Simulation summary

Formula  Space group  Theory  Volume per atom [Å3/atom]  measured
Sn6Ge2Te3Se5  I4/mmm, tetragonal  r2SCAN  27.8  -
Pt4Co5  I4/mmm, tetragonal  MEAM (force field)  13.3  -
Al2GaMg2  P2/m, monoclinic  MS-B86bl  19.0  -
Cs4H2FBr  Pmmm, orthorhombic  PET-MAD-S 1.6 (machine-learned potential)  36.0  -
tetragonal zircon BiVO4  I41/amd  r2SCAN  14.4  volume = 14.63 Å³/atom (diffraction)
Sc2Rh6B  Fm-3m  r2SCAN  14.0  -
PtRu2Zr6Si6  Immm, orthorhombic  PBEsol  16.5  -
Al2VTi  I4/mmm, tetragonal  r2SCAN  15.0  -